Simulation summary

Measurements on CuYBaTe3 (Cmcm) find a volume of 30.44 Å³/atom (diffraction). CuYBaTe$_{3}$ in No. 63 was studied in r2SCAN+rVV10, where its V/N equals 31 Å³/atom.